DFT results

crystal & space group & case & theory & remark & static permittivity & measured \\
\hline
Rb$_2$ThAu$_2$Se$_4$ & C2/m, #12 & - & r²SCAN & doubtful & 12.9 & - \\
cubic CaSiO3 perovskite & Pm-3m & +2% uniaxial strain along [001], other dimensions held & r²SCAN & - & 23.2 & unstrained CaSiO3 (wollastonite, P-1): static permittivity = 6 \\
GeO$_2$ & C2/c, #15 & - & PBEsol & - & 6.6 & GeO2 (P42/mnm): static permittivity = 14.5 (single crystal, in the basal plane, infrared reflectance) \\
FrYS$_2$ & P6$_3$/mmc, #194 & - & r²SCAN & - & 11.8 & - \\
Sc$_2$YGaN$_4$ & R3m, #160 & - & r²SCAN & - & 49.9 & - \\
CsRbBr2F2 & I4mm & at 4 GPa & r2SCAN+D3(BJ) & - & 6.7 & - \\
MgBeGe$_2$AsP$_3$ & P1, #1 & - & r²SCAN & - & 11.4 & - \\
Sr2ZnTe2F2 & P-4m2 & +1.2% biaxial strain in the (100) plane & PBEsol & - & 13.1 & - \\